| compound | symmetry | case | lab value | functional | remark | result |
|---|---|---|---|---|---|---|
| InGaAsSb | Pmm2 | - | - | MACE-MPA-0+D3(BJ) (machine-learned potential) | - | frequency of the lowest Γ-point optical mode (negative values denote imaginary frequencies) 35.60 cm⁻¹ |
| Cs$_2$HgI | Cmcm | - | - | DFT (r2SCAN) | - | frequency of the lowest Γ-point optical mode (negative values denote imaginary frequencies) 11.09 cm⁻¹ |
| Ca$_6$NiPd$_2$In$_3$ | Cmmm | - | - | hybrid DFT (HSE06) | - | E$_{form}$ -0.45 eV per atom |
| SrIrZn | P$\bar{6}$m2 | - | - | PET-OMat-S (machine-learned potential) | - | E$_{form}$ -0.22 eV per atom |
| BeHg$_3$TeS$_3$ | R3m | under uniaxial strain of -1.6% in the [1$\bar{1}$00] direction | - | hybrid DFT (HSE06) | - | atomic volume 24.5 Å³ per atom |
| CoP$_2$O$_6$ | P$\bar{3}$1m | with the lattice vectors of CoAs$_2$O$_6$ | - | hybrid DFT (HSE06) | - | net magnetization 0.33 Bohr magnetons per atom |
| MoFeIr2 | I-4m2 | - | - | hybrid DFT (HSE06) | - | frequency of the lowest Γ-point optical mode (negative values denote imaginary frequencies) 106.2 cm⁻¹ |
| ordered Ga$_{0.4}$In$_{0.6}$N | R3m | - | - | DFT-PBEsol | doubtful: the gap is so narrow that the bands may be crossed or inverted | calculated minimum vertical band gap 0.017 eV |
| CaMgGe | P63/mmc | - | - | DFT-PBEsol | - | bulk modulus B$_0$ 45 GPa |
| Cd$_3$HgS$_2$Se$_2$ | R3m | (10$\bar{1}$0) biaxial strain, ε$_∥$ = +3%, ε$_⊥$ = 0 | - | PET-MAD-S 1.6 (machine-learned potential) | - | energy difference ΔE with respect to the unstrained lattice 16.73 meV/atom; direction-averaged in-plane stress σ$_{ip}$ (positive for tension) 3.075 GPa |
| BiOF | R$\bar{3}$m | with the lattice vectors of ErOF | - | DFT-PBEsol | - | mean distance to the closest neighbouring atom 2.270 angstrom; average Bi-site bond length (8 nearest neighbors) 2.320 angstrom |
| Rb4HCl2Br | P2/m | - | - | rev-vdW-DF2 | - | atomic volume 36.2 Å³ per atom |
| Li2HfBr6 | P-31m | - | - | PET-OMAD-S+D3(BJ) (machine-learned potential) | - | frequency of the lowest Γ-point optical mode (negative values denote imaginary frequencies) 61.27 cm⁻¹ |
| La4Fe2Zn2BC | I4/mmm | - | - | DFT-PBEsol | - | net magnetization 0.06 Bohr magnetons per atom |
| Sr$_2$AlNbO$_6$ | I4/m | - | - | DFT (LDA) | doubtful | harmonic mean of the directional hole effective masses 1.240 mₑ |
| ScIn$_3$AlN$_5$ | R3m | - | - | hybrid DFT (HSE06) | - | frequency of the lowest Γ-point optical mode (negative values denote imaginary frequencies) 57.79 cm⁻¹ |
| ordered Sc$_{0.75}$Al$_{0.25}$N | Cmmm | - | - | OFR2 | - | atomic volume 10.6 Å³ per atom |
| V$_3$Cu$_2$ | I4/mmm | at 6 GPa | - | vdW-DF3-opt1 | - | atomic volume 12.0 Å³ per atom |
| L12 Mn$_3$Ge | - | - | a = 3.802 Å (powder, X-ray Rietveld refinement) | DFT (r2SCAN) | - | crystallographic density D$_x$ 7.282 g/cm3; mean distance to the closest neighbouring atom 2.675 angstrom; a-axis lattice constant 3.783 angstrom; average Mn-site bond length (12 nearest neighbors) 2.675 angstrom |
| Sc2Al2GeO8 | C2/m | - | - | DFT (r2SCAN) | - | E$_{form}$ -3.05 eV per atom |
| Ti$_4$BN$_3$ | R$\bar{3}$m | - | - | GFN1-xTB (tight binding) | without LO-TO splitting | highest optical phonon frequency at Γ 612 cm⁻¹ |
| Rb$_5$AuO$_2$Te | P4/mmm | - | - | PET-OMAD-S (machine-learned potential) | without LO-TO splitting | highest optical phonon frequency at Γ 584 cm⁻¹ |
| CuO | P3m1 | - | - | BEEF-vdW | - | calculated band-gap energy 0.00 eV |
| NaLaTi2O6 | C2/m | - | - | hybrid DFT (HSE06) | - | average Na-site bond length (4 nearest neighbors) 2.373 angstrom |